Simulation summary

According to DFT (r2SCAN), CaTaO2N (Pmc21) has an a of 7.788 Å, a b of 5.559 Å and a c of 5.667 Å. When SeO2 (P42/mbc) is measured, a = 8.35, c = 5.08 Å (selenolite, 299 K, X-ray diffraction). At the BLYP level, downeyite (SeO2) shows an a of 9.113 Å and a c of 5.310 Å. In the lab, Ta5Si3 (I4/mcm) shows a = 6.513 Å (T2, tetragonal). According to revPBE, α-Ta5Si3 (I4/mcm) has an a of 6.580 Å and a c of 11.973 Å. Measurements on CuZn (Pm-3m) find a = 2.94 Å (β', B2, phase below 450 °C). According to optB86b-vdW, β′-CuZn has an a of 2.937 Å. As measured, ErPO4 (I41/amd) has a = 6.851, c = 5.997 Å (xenotime, single crystal, single-crystal X-ray diffraction). According to rVV10, tetragonal ErPO4 has an a of 6.892 Å and a c of 6.067 Å. As measured, Cs2NaFeCl6 (Fm-3m) has a = 10.278 Å (30 K, neutron powder diffraction). According to PBE+D3, double perovskite Cs2NaFeCl6 (Fm-3m) has an a of 10.345 Å. In the lab, CaMoO4 (I41/a) shows a = 5.23, c = 11.44 Å. According to BEEF-vdW, powellite (CaMoO4) has an a of 5.311 Å and a c of 11.670 Å. When SrSn2Se4 (Fdd2) is measured, a = 21.892, b = 21.893, c = 13.547 Å (293 K, diffraction, on the paper's own axes). According to DFT (r2SCAN), SrSn2Se4 (Fdd2) (remark: it relaxed far from the starting structure) has an a of 21.366 Å, a b of 21.292 Å and a c of 15.376 Å. Measurements on CdS (P63mc) find a = 5.83 Å. At the DFT-LDA level, wurtzite CdS (P63mc) shows an a of 4.075 Å and a c of 6.636 Å. In experiments on NaLuS2 (R-3m), a = 3.891 Å (X-ray diffraction). According to HSEsol, NaLuS2 (R-3m) has an a of 3.862 Å and a c of 19.729 Å. Experimentally, LiIn (Fd-3m) has a = 6.8 Å (B32). At the vdW-DF2 level, B32 LiIn shows an a of 7.136 Å. When Zr3N4 (I-43d) is measured, a = 6.74 Å (powder). At the MS2 level, cubic Zr3N4 shows an a of 6.740 Å.